Simulation summary

Within r2SCAN+U, vanadium oxysulfate (VO(SO<sub>4</sub>)) (space group Cc, no. 9) is found to have a volume of 12.1 Å³ per atom. Experimentally, VO(SO4) (Pnma) has a volume of 11.72 Å³/atom (diffraction).

Within PBE0, KAtF6 (space group Fm-3m) is found to have a net magnetic moment of 0.00 μB per atom.

Within DFT (r2SCAN), NdMg<sub>3</sub>Pt<sub>3</sub>In<sub>2</sub> (space group Amm2, no. 38) (remark: 4f moments left out) is found to have a net magnetic moment of 0.00 μB per atom.

BaCuO (space group I4/mmm, no. 139) was studied in DFT (PBE), where its net magnetic moment equals 0.00 μB per atom.

Within DFT (r2SCAN), Ti<sub>2</sub>IrSi<sub>2</sub> (space group C2/m, no. 12) is found to have a net magnetic moment of 0.00 μB per atom.

Within DFT (r2SCAN), LiLaO<sub>2</sub> (space group Pca2<sub>1</sub>, no. 29) is found to have a density of 5.70 g/cm³ and a cohesive energy of 5.78 eV/atom.

Within DFT (r2SCAN), AgScSe<sub>2</sub> (space group P2<sub>1</sub>/m, no. 11) is found to have a density of 4.92 g/cm³ and a cohesive energy of 4.21 eV/atom. In the lab, AgScSe2 (orthorhombic, AgErSe2 type, P212121) shows a density of 5.33 g/cm³ (X-ray density).

dilithium carbonate (Li<sub>2</sub>CO<sub>3</sub>) (space group C2, no. 5) was studied in DFT (r2SCAN), where its net magnetic moment equals 0.00 μB per atom.

Na<sub>6</sub>Mg<sub>7</sub> (space group P6/mmm, no. 191) (spin-unpolarized) was studied in DFT (r2SCAN), where its volume equals 29.4 Å³ per atom.

MgRhGa (space group P4/nmm, no. 129) was studied in DFT (r2SCAN), where its net magnetic moment equals 0.00 μB per atom.

β-triberyllium dinitride was studied in hybrid DFT (HSE06), where its theoretical least direct gap equals 6.17 eV. When Be3N2 (Ia-3) is measured, the band gap is 3.8 eV (film, ellipsometry).

NaLaFeNbO<sub>6</sub> (space group P2<sub>1</sub>, no. 4) was studied in r2SCAN+U, where its volume equals 12.2 Å³ per atom.